First-principles data

Rh7Au [Fm-3m], ε_[110] = +2.4%, uniaxial
functional: DFT (r2SCAN)
mass per unit volume: 13.31 g/cc
mean NN distance: 2.709 Å
shortest Rh–neighbor distance in the first coordination shell: 2.709 Å
maximum first-shell bond length around rhodium: 2.781 Å
average strain perpendicular to the loading direction: -0.693 %

CoGaGe [P4/nmm], +1.2% biaxial strain in the (001) plane
functional: MACE-MPA-0 (machine-learned potential)
atomic volume: 14.6 A^3/atom

C14H14Cl2CdN2O [P-1]
functional: DFT (LDA)
remark: doubtful
hole effective mass (harmonic mean over directions): 2.358 m₀

MnCuO2 [P-1]
functional: PBE0
maximum atom-resolved spin moment: 3.741 μB
measured: ordered moment 3.05 μB (triclinic, magnetically ordered, powder, for Mn, earlier neutron diffraction)

C5N4 [R3c], (11-20)-plane biaxial strain: +3%
functional: PBEsol+D3(BJ)
remark: doubtful
CBM effective mass: 5.01 m₀

SnCuPd2 [P4/mmm], with the lattice vectors of Pd2AgSn
functional: hybrid DFT (HSE06)
near-Fermi-level density of states (DOS, window half-width ≈ 0.2 eV): 0.437 states/eV per atom

Co3ScB2 [P6/mmm], under +1.5% shear between [11-20] and [0001]
functional: DFT (r2SCAN)
near-Fermi-level density of states (DOS, window half-width ≈ 0.2 eV): 0.505 states/eV per atom
E(ε) − E(0): 1.151 meV per atom
shearing stress (τ): 2.445 GPa

SnIn2PbO6 [R-3]
functional: DFT (LDA)
calculated minimum vertical band gap: 1.889 eV

CrTi3HfC5 [R3m], (0001)-plane biaxial strain: -2.25%
functional: DFT (r2SCAN)
unit cell dimension a: 3.009 Å
c-axis lattice parameter: 37.92 Å
mass per unit volume: 7.272 g/cc
mean NN distance: 2.129 Å
shortest Ti–neighbor distance in the first coordination shell: 2.141 Å
maximum first-shell bond length around titanium: 2.156 Å

Ir4AgCu [Amm2]
functional: DFT (PBEsol)
heat of formation: 0.34 eV/atom

PtSnTe4 [C2/m]
functional: LDA+SOC
near-Fermi-level density of states (DOS, window half-width ≈ 0.2 eV): 0.259 states/eV per atom

AlCuNiAg [Pmmm]
functional: hybrid DFT (HSE06)
near-Fermi-level density of states (DOS, window half-width ≈ 0.2 eV): 0.281 states/eV per atom
average band velocity magnitude at EF: 8.994 10⁵ m/s

Zn6CdSe7 [R3m]
functional: Stillinger-Weber (force field)
atomic volume: 23.4 A^3/atom

Co4RhNb [F-43m], up-up-down-down antiferromagnetic order
functional: DFT (LDA)
calculated band gap Eg: 0.00 eV

cubic inverse perovskite Ca3GeO, (001)-plane biaxial strain: +1%
functional: DFT (PBEsol)
calculated band gap Eg: 0.00 eV
measured: Ca3GeO (Imma): optical gap 0.8 eV (from a Tauc plot for a direct gap, at room temperature, by diffuse reflectance, on a pressed powder)

Al4AgCo3 [P3m1], with the lattice vectors of Co3CuAl4
functional: rVV10
B0: 151 GPa

AuLaTe2 [Pnnm]
functional: DFT (r2SCAN)
atomic volume: 35.1 A^3/atom

Ir2NiCuAl6 [Amm2], at 2.5 GPa
functional: DFT (PBEsol)
near-Fermi-level density of states (DOS, window half-width ≈ 0.2 eV): 0.333 states/eV per atom

NbHfS4 [P-3m1], ε_[1-100] = +2.4%, uniaxial
functional: SCAN
calculated band gap Eg: 0.00 eV

TiTe [I41md]
functional: DFT (r2SCAN)
atomic volume: 21.2 A^3/atom
measured: TiTe (P63/mmc): volume 20.34 Å³/atom (diffraction)

Al3IrTa2 [P63/mmc]
functional: optB88-vdW
near-Fermi-level density of states (DOS, window half-width ≈ 0.4 eV): 0.522 states/eV per atom

Mn2S3 [R-3c]
functional: hybrid DFT (HSE06)
total magnetic moment per atom: 0.00 μB/atom

Mn3Si4 [I4/mmm], ferromagnetically ordered
functional: DFT (LDA)
total magnetic moment per atom: 0.00 μB/atom

cyclododecasulfur (S), pressure: 3 GPa
functional: HSEsol
calculated band gap Eg: 2.57 eV
measured: S (orthorhombic, Fddd) at ambient pressure: band gap 2.6 eV